DFT results

LaVNiP2 (I-4m2), Ca substituting for La, 1 in 5; PET-OMat-S (machine-learned potential); substitution energy E_sub 0.70 eV
Ni3Ti4 (R-3), Mn dopant on a Ti site (Mn_Ti) (site 1 of 3), 1 out of 16; GGA-PBEsol; substitution energy E_sub -1.14 eV
HgK2Cs2Sb2 (R-3m), (11-20) slab, d_slab = 12.2 Å; HSE; surface energy γ 0.19 J m⁻²
RuNb2 (P-3m1), (11-20) slab, d_slab = 6.7 Å; HSE (remark: doubtful: it includes the strain energy of another functional's geometry); surface energy γ 2.72 J m⁻²
Rh3La4 (I-43d), neutral Rh on the La site (Rh_La), La-rich limit, 28-atom supercell; mBEEF (remark: doubtful: it includes the strain energy of another functional's geometry); E_f 3.68 eV
Ag3Pt2Sc3 (P-62m); r2SCAN-L; heat of formation -0.70 eV/atom
YPSe4 (P-1); r2SCAN+D3(BJ)-ATM; heat of formation -1.00 eV/atom
Co2Sb3 (R-3c), (10-11) slab, d_slab = 5.2 Å; DFT-LDA (remark: doubtful: it includes the strain energy of another functional's geometry); surface energy γ 1.22 J m⁻²
AuCoHf2 (P21/m), (0 0 1) slab, d_slab = 12.2 Å; DFT-LDA (remark: doubtful: it includes the strain energy of another functional's geometry); surface energy γ 2.14 J m⁻²
Y6BS5 (C2/m), (100) surface, 9.4 Å film; r²SCAN; work function φ 3.34 eV
alpha-vanadium(V) oxide (Pmmn), Ge dopant on a vanadium site (Ge_V), 1 out of 8; r²SCAN; M_tot per cell 1 Bohr magnetons; highest spin moment of any atom 0.783 Bohr magnetons
zirconium dioxide (C2/m); HSE; mean atomic volume 14.8 Å3/atom; vs expt.: ZrO2 (P21/c): volume 11.88 Å³/atom (diffraction)
Ni5Ge, (100) surface slab, t ≈ 11 Å, outermost Ni atoms replaced with Co; r²SCAN; density of states within about 0.2 eV of the Fermi energy 0.809 states/eV per atom; degree of spin polarisation around E_F -46.57 %; highest spin moment of any atom 2.017 Bohr magnetons
lead metastannate (I4/mcm); HSE; calculated electronic band gap 3.01 eV; vs expt.: PbSnO3 (Fd-3m): band gap 2.8 eV (powder, UV-vis diffuse reflectance)
Na2MgZrSe4 (P2/m), neutral Se vacancy (next to 1 Mg, 3 Na and 2 Zr), 32-atom cell, from the pure elements; MACE-MPA-0+D3(BJ) (machine-learned potential); E_f 3.19 eV
Al5IrHf (P4/mmm), neutral Hf on the Ir site (Hf_Ir), 56-atom simulation cell; optB88-vdW; density of states within about 0.4 eV of the Fermi energy 0.370 states/eV per atom
BiCaO2I (Cmcm), (1 1 0) slab, d_slab = 15.7 Å; r²SCAN; surface energy γ 0.64 J m⁻²
Au2MnNb (P4/mmm), neutral H interstitial (H_i), 32-atom supercell, referenced to the pure elements; GGA-PBEsol; E_f -0.20 eV
InPt3La2Si4 (C222), As dopant on a Si site (As_Si) (site 3 of 3), 1 out of 12; r²SCAN; a 6.104 Å; unit cell dimension b 6.103 Å; unit cell dimension c 10.35 Å; mean distance between the dopant and its 5 nearest neighbours 2.793 Å; volumetric strain based on volume per atom 1.107 %
AuCa2Sr2 (C2/m), neutral Au vacancy defect (Vac_Au), 30-atom simulation cell; vdW-DF-C09; density of states within about 0.4 eV of the Fermi energy 0.962 states/eV per atom
Hg3Cd3Mg4S2Se8 (Pm); r²SCAN; heat of formation -0.89 eV/atom
cadmium indium selenide (I41/amd), Zn dopant on an In site (Zn_In), 1 out of 8; GGA-PBEsol; substitution energy E_sub 1.12 eV
GeS2 (P42/nmc), V substituting for Ge, 1 in 8; r2SCAN+D3(BJ); M_tot per cell 1 Bohr magnetons; highest spin moment of any atom 0.953 Bohr magnetons
CsRbC2 (Pnma), neutral C vacancy, 32-atom cell, from the pure elements; r²SCAN; E_f 3.49 eV
MgRh4In3 (I4/mmm); HSE; heat of formation -0.74 eV/atom
Hf5ZrVSb2 (Amm2); GGA-PBEsol; average distance from Hf to its 2 nearest neighbors 2.836 Å
In6AlGaAs6P2 (I4/mmm); HSE; calculated electronic band gap 0.00 eV
Sn2S3Te (P3m1), neutral Sn self-interstitial (Sn_i), 24-atom supercell, referenced to the pure elements; SevenNet-0 (machine-learned potential) (remark: doubtful: it includes the strain energy of another functional's geometry); E_f 0.05 eV
RhNbAs2 (Pnma); WC; density of states within about 0.4 eV of the Fermi energy 0.498 states/eV per atom
Ta2AlC MAX phase (P63/mmc), In substituting for Ta, 1 in 16; r²SCAN; a 3.081 Å; unit cell dimension c 14.05 Å; mean distance between the dopant and its 3 nearest neighbours 2.473 Å; volumetric strain based on volume per atom 1.103 %
BiK2Rb (P-6m2), (11-20) slab, d_slab = 15.4 Å; WC (remark: doubtful); work function φ 1.83 eV
AuY8Ge5 (I-4), Ga dopant on a Ge site (Ga_Ge) (site 1 of 2), 1 out of 10; rev-vdW-DF2; density of states within about 0.4 eV of the Fermi energy 0.648 states/eV per atom